Compound, Space group, System, experiment, Theory, Remark, Result
RhSn4, "I41/acd, #142", -, "c = 22.8 Å (295 K, X-ray diffraction)", r²SCAN, -, length of lattice vector a 6.324 angstrom; unit-cell parameter c 23.233 angstrom
O-deficient orthorhombic Pca2_1 Hf0.75Zr0.25O2 with uncompensated vacancies on 4.69% of the O sites, -, "zero stress, one Hf24Zr8O61 special quasirandom structure (SQS)", -, GGA-PBEsol, not checked against measurements, unit-cell dimension a 5.229 angstrom; lattice parameter b 5.023 angstrom; c lattice parameter 5.030 angstrom